With PBE0, we obtain for NaFeO₂ (Pna2₁, no. 33) (remark: in its own antiferromagnetic order) a net magnetic moment μ of 0.0 μB per atom. When NaFeO2 (R-3m) is measured, the saturation moment per atom is 1.25 μB (in a saturating field, pulsed-field magnetization to 25 T). With LDA, we obtain for Heusler Co₂TiAl (Fm-3m, no. 225) a μ_spin(Co) of 0.32 Bohr magnetons. When it is measured, the ordered moment is 0.35 μB (for Co). With optB88-vdW, we obtain for MnGa₄ (Im-3m, no. 229) a μ_spin(Mn) of 1.20 Bohr magnetons. Experiment gives it an ordered moment of 0.8 μB (for Mn, at 1.5 K, by neutron powder diffraction, on a polycrystal). Calculations on antifluorite Mg₂Sn with LAK yield a C33 of 79.6 GPa, a C44 of 37.8 GPa and a C66 of 37.8 GPa. Experiment gives Mg2Sn (Fm-3m) a C44 of 36.6 GPa (300 K).